Computed values

Task: estimate the r2SCAN result for monoclinic NbAs2 (space group C2/m).
Answer: density 7.387 g/cm³, mean distance to the nearest neighbour 2.608 Å, lattice constant a 9.370 Å, lattice constant b 3.416 Å, lattice constant c 7.835 Å and β of the conventional cell 119.5 °
Experimentally, it has a density of 7.41 g/cm³ (monoclinic) and a = 9.356, b = 3.383, c = 7.797 Å (powder X-ray diffraction, on the paper's own axes).

Task: estimate the PBEsol result for CaO2 (space group I4/mmm).
Answer: volume 11.8 Å³/atom

Task: estimate the r2SCAN+D3(BJ) result for a sheet of NiTe (two layers, parallel, Te over a deeper Te).
Answer: lattice constant a 3.780 Å, mean distance to the nearest neighbour 2.469 Å, height between the outermost atoms 10.27 Å and spacing of the two layers' centres 6.706 Å

Task: estimate the OFR2 result for rhombohedral V3Cr3Au2 (space group R32) (superlattice, 1/1 stacking) (remark: doubtful: it includes the strain energy of another functional's geometry).
Answer: formation energy 0.08 eV/atom

Task: estimate the HSE06 result for NiSi2 (space group Fm-3m).
Answer: bulk modulus 160 GPa

Q: What does r2SCAN give for monoclinic TiRh2 (space group C2/m)?
A: The formation energy is -0.73 eV/atom.

Q: What does PBEsol give for tetragonal Fe2CoPdNi4 (space group P4/mmm) (superlattice, 1/1 stacking)?
A: The magnetic moment is 1.27 μB/atom.

Task: estimate the PET-MAD-S 1.6 (machine-learned potential) result for C15 ZrV2 (space group Fd-3m).
Answer: bulk modulus 107 GPa
When it is measured, the bulk modulus is 135.1 GPa (resonant ultrasound spectroscopy).

Task: estimate the PBEsol result for orthorhombic BeMgCdSSe2 (space group Pmn2_1) (superlattice, 2/2 stacking).
Answer: volume 22.2 Å³/atom

Q: What does PBEsol give for tetragonal Y2RuZnC (space group P4/mmm)?
A: The density of states within about 0.4 eV of the Fermi level is 0.385 states/eV per atom.

Task: estimate the r2SCAN+rVV10 result for a two-dimensional structure of Mn2SSe2 (180°-twisted bilayer, Se-on-S stacking).
Answer: work function 5.71 eV

Q: What does HSE06+BSE give for orthorhombic RbTlF2 (space group Amm2) (superlattice, 1/1 stacking)?
A: The binding energy of the lowest direct exciton is 0.756 eV, the energy of the lowest bright exciton is 3.226 eV and the refractive index at 589 nm with excitons is 2.023.

Q: What does LDA+U give for MgZnSn2Sb4 (space group P2221) (2 + 2 superlattice)?
A: The calculated band gap is 0.00 eV.

Task: estimate the r2SCAN result for monoclinic Ta2NiRh (space group P2/m) (superlattice, 2/2 stacking).
Answer: formation energy -0.29 eV/atom

Q: What does SCAN give for tetragonal LaRhBN (space group P4/nmm)?
A: The density of states within about 0.4 eV of the Fermi level is 0.200 states/eV per atom.

Task: estimate the PBEsol result for tetragonal FeIr4ZnGa2 (space group P4/mmm).
Answer: lattice constant a 4.243 Å, lattice constant c 5.993 Å, density 15.84 g/cm³, mean distance to the nearest neighbour 2.593 Å and mean distance from Ir to its 8 nearest neighbours 2.597 Å

Q: What does r2SCAN give for orthorhombic HfZrAl (space group Amm2) (superlattice, 1/1 stacking)?
A: The formation energy is -0.29 eV/atom.

Task: estimate the r2SCAN result for chalcopyrite MgSnSb2.
Answer: volume 34.8 Å³/atom

Q: What does rVV10 give for a sheet of SnHgSe2 (two layers, parallel, Se over Sn) (remark: doubtful)?
A: The ionization potential is 4.67 eV.

Q: What does PBEsol give for orthorhombic CoSi (space group Pnma)?
A: The density of states within about 0.4 eV of the Fermi level is 0.551 states/eV per atom.

Q: What does PBEsol give for rhombohedral TaRhCuPt3 (space group R3m)?
A: The density of states within about 0.4 eV of the Fermi level is 0.777 states/eV per atom.

Task: estimate the HSE06 result for NbAl (space group P4/mmm).
Answer: formation energy -0.37 eV/atom

Task: estimate the SevenNet-0 (machine-learned potential) result for A15 Nb3Rh.
Answer: formation energy -0.28 eV/atom

Q: What does r2SCAN give for trigonal CaSn2S3 (space group P-3m1)?
A: The hole mass (harmonic mean over directions) is 0.206 m_e.